Computed values

r2SCAN+rVV10 gives LaN [Pmmn, No. 59] a calculated energy gap of 0.20 eV.

r2SCAN+rVV10 gives RbPbIO₆ [P6₃22, No. 182] a formation energy per atom of -0.90 eV atom⁻¹.

HSE gives BaCuVSe₄ [Ama2, No. 40] a calculated energy gap of 1.44 eV.

r2SCAN+rVV10 predicts that Cu₂ZnTe₃ [Imm2, No. 44] has a density of 6.22 g/cm^3, a cohesion energy of 3.08 eV atom⁻¹ and a DOS at EF of 0.618 per eV per atom.

r²SCAN predicts that CoRh [P4/mmm, No. 123] has a maximum local magnetic moment of 2.25 μB, a magnetization of 1.39 T, a spin polarization ratio at the Fermi energy (absolute value) of 54 % and a magnetic energy difference ΔE = E_other − EFM (lowest-energy other order) of 43.3 meV per magnetic atom.

r2SCAN+rVV10 gives RbAuTe [P6₃/mmc, No. 194] a volume per atom of 32.9 Å³ per atom. When RbAuTe (P63/mmc) is measured, the volume is 32.81 Å³/atom (diffraction).

r²SCAN predicts that Cu₅Zn₂O₈ [Immm, No. 71] has a net magnetization of 0.06 μ_B/atom.

HSE gives SmBi2O4Br [P4/mmm] (remark: 4f levels left out) a calculated smallest direct gap of 2.78 eV.

GGA-PBE gives Ni₆SiAs₂ [P6̄2m, No. 189] a calculated energy gap of 0.00 eV.

r2SCAN+U gives Na₂La₃Fe₃O₁₂ [P1, No. 1] a maximum local magnetic moment of 3.56 μB, a magnetization of 0.54 T, a spin polarization ratio at the Fermi energy (absolute value) of 100 % and a magnetic energy difference ΔE = E_other − EFM (lowest-energy other order) of 20 meV per magnetic atom.

r²SCAN gives Ti₅NiSb₃ [P6₃/mcm, No. 193] a density of 7.06 g/cm^3, an energy above the convex hull of competing phases of 4 meV/atom, a cohesion energy of 4.54 eV atom⁻¹ and a DOS at EF of 0.65 per eV per atom.

r2SCAN+rVV10 predicts that LaCuAcO₄ [I4mm, No. 107] has a density of 8.44 g/cm^3, an energy above the convex hull of competing phases of 12 meV/atom and a cohesion energy of 6.27 eV atom⁻¹.

optB86b-vdW gives Cu2MoSe4 [I-42m] a density of 5.50 g/cm^3 and an energy above the convex hull of competing phases of 53 meV/atom.

r²SCAN predicts that CuMnWO₆ [P4̄2₁m, No. 113] has a density of 7.16 g/cm^3, an energy above the convex hull of competing phases of 54 meV/atom and a cohesion energy of 5.38 eV atom⁻¹.

r²SCAN gives AlB3O6 [P1] a volume per atom of 8.3 Å³ per atom.

r2SCAN+U fit to orders gives MgNiO₂ [P4/mmm, No. 123] (transition: Néel) a Curie-Weiss temperature from energy mapping of -523 K, a spin-wave bandwidth (total-energy mapping method) of 131 meV and a magnon speed from a fit to the energies of magnetic configurations of 46.7 km/s.

r²SCAN gives VCuZn₂Ga₂ [C2/m, No. 12] a formation energy per atom of -0.02 eV atom⁻¹.

r2SCAN+rVV10 predicts that Li₈PaO₆ [R3̄, No. 148] (remark: the magnetic order is undecided) has a maximum local magnetic moment of 0.75 μB, a magnetization of 0.00 T and a magnetic energy difference ΔE = E_other − EFM (lowest-energy other order) of -0.3 meV per magnetic atom.

HSE predicts that LiCrGeO4 [P-4m2] has a net magnetization of 0.00 μ_B/atom.

HSE gives AlSbO₃ [R3̄, No. 148] a calculated smallest direct gap of 4.76 eV.

r²SCAN predicts that Sc₃Au₄Zn₂ [Amm2, No. 38] has an incompressibility of 110 GPa.

r²SCAN predicts that LiBiTc2O6 [R-3] has a net magnetization of 0.00 μ_B/atom.

PBEsol+DMFT at 600 K with a fixed double counting gives CoTeSe [Pmn21] (double counting: fixed, kelvin: 600) a spectral weight on magnetic ions normalised to the total at the poorer edge of the DMFT energy gap, assigned 0 if there is no gap or a broad band sets it of 0.0 %.

r²SCAN gives Cs₃NiO₂(TeO₃) [P1̄, No. 2] a formation energy per atom of -1.46 eV atom⁻¹.

HSE predicts that ordered As₂Te₀.₅Se₂.₅ [Cm, No. 8] has a calculated smallest direct gap of 1.95 eV and a calculated energy gap including spin-orbit interaction of 1.63 eV. Experimentally, As2Te0.5Se2.5 (alloy, amorphous) has an optical gap of 1.13 eV (298 K, photon energy where absorption coefficient is about 8 cm-1, optical transmission).

GGA-PBE gives RbCuHfSe3 [Cmcm] a volume per atom of 25.9 Å³ per atom.

r²SCAN predicts that Cr₃Ga [Pm3̄n, No. 223] has a density of 6.53 g/cm^3, a cohesion energy of 3.33 eV atom⁻¹ and a DOS at EF of 0.41 per eV per atom.

r²SCAN gives NiGaV₃Se₈ [R3m, No. 160] a formation energy per atom of -0.79 eV atom⁻¹.

r2SCAN+rVV10 gives KAuBr₄ [C2/c, No. 15] a net magnetization of 0.00 μ_B/atom.

r²SCAN gives Mn₂Fe₈C [Cmmm, No. 65] a volume per atom of 11.5 Å³ per atom.

r²SCAN gives β-MnS [F4̄3m, No. 216] a density of 3.40 g/cm^3, an energy above the convex hull of competing phases of -99 meV/atom and a cohesion energy of 4.21 eV atom⁻¹. In experiments on it, the density is 3.27 g/cm³ (β, red, cubic). In experiments on MnS (NaCl type, Fm-3m), the cohesive energy is 182.6 kcal/mol.

PBE0 gives KSc(SO4)2 [Cm] a formation energy per atom of -1.98 eV atom⁻¹.